DFT results

formula & space group & case & functional & remark & result & experiment \\
\hline
CdPbCs$_{2}$Br$_{6}$ & Pmm2 & - & DFT (PBE) & - & theoretical smallest direct gap 1.934 eV & - \\
GaSc$_{2}$Y$_{2}$N$_{5}$ & R3m & - & r2SCAN meta-GGA & - & theoretical electronic band gap 0.76 eV & - \\
CaGe$_{2}$SiS$_{5}$ & Cm & - & DFT (PBE) & - & average Ca-site bond length (6 nearest neighbors) 2.819 Å & - \\
Cu$_{11}$Ag$_{3}$Co$_{2}$ & P3m1 & -1.6% axial strain in the [0001] direction & MACE-MPA-0 (machine-learned potential) & - & E$_{strained}$ − E$_{unstrained}$ 1.842 meV/atom; tension-positive uniaxial stress -2.807 GPa & - \\
aluminium antimonide & R-3m & at 4 GPa & DFT-LDA & - & volume per atom 20.7 Å3/atom & AlSb (F-43m) at ambient pressure: volume 28.86 Å³/atom (diffraction) \\
Ni$_{2}$Pt$_{2}$GeSi$_{3}$ & Pm & -1% equibiaxial strain in (100) & DFT (PBE) & - & lattice parameter a 5.502 Å; length of lattice vector b 3.467 Å; c 5.883 Å; ρ 9.833 g/cm3; mean nearest-neighbour distance 2.341 Å; shortest bond length from Pt to its first coordination sphere 2.380 Å & - \\
Ca6CP2Te & P4/mmm & - & MACE-MPA-0 (machine-learned potential) & - & wavenumber of the lowest-lying optical phonon at the Brillouin zone centre (negative if imaginary) -188.4 1/cm & - \\
A-lanthanum sesquioxide & - & - & DFT (PBE) & - & volume per atom 16.7 Å3/atom & La2O3 (Ia-3): volume 18.62 Å³/atom (diffraction) \\
t-zirconium(IV) oxide & - & - & rigid-ion Morse (force field) & doubtful & volume per atom 11.0 Å3/atom & volume 11.13 Å³/atom (diffraction) \\
Bi8Te9 & R-3m & +2.25% biaxial strain in the (0001) plane & PBE+D3(BJ) & - & volume per atom 34.4 Å3/atom & unstrained Bi8Te9 (R-3m): volume 34.02 Å³/atom (diffraction) \\
AlInGaN$_{3}$ & Imm2 & using the ScInAlN$_{3}$ cell parameters & DFT (PBEsol) & - & theoretical smallest direct gap 1.045 eV & - \\
Mg2PrCu9 & P63/mmc & - & DFT-LDA & - & max. atomic spin moment m$_{s}$ 1.894 Bohr magnetons & - \\
elpasolite cesium sodium yttrium fluoride & - & - & HSE06 hybrid DFT & - & theoretical smallest direct gap 9.371 eV & - \\
NiRu$_{2}$ & P-62m & - & PET-OMat-S (machine-learned potential) & - & G$_{VRH}$ 117.1 GPa; E$_{VRH}$ 305.1 GPa; C$_{11}$ 419.2 GPa; C$_{12}$ 171.8 GPa; C$_{13}$ 173.4 GPa; C$_{33}$ 449.8 GPa & - \\
VNbRu$_{2}$N$_{4}$ & Cm & +1.2% equibiaxial strain in (001) & DFT (PBE) & - & maximum first-shell bond length around ruthenium 2.353 Å; strain perpendicular to the (001) plane -1.129 % & - \\
GaIn$_{3}$N$_{3}$As & P3m1 & +2% biaxial (11-20) strain at constant perpendicular cell length & DFT (PBE) & - & E$_{strained}$ − E$_{unstrained}$ 8.209 meV/atom; mean in-plane stress (negative in compression) 3.793 GPa & - \\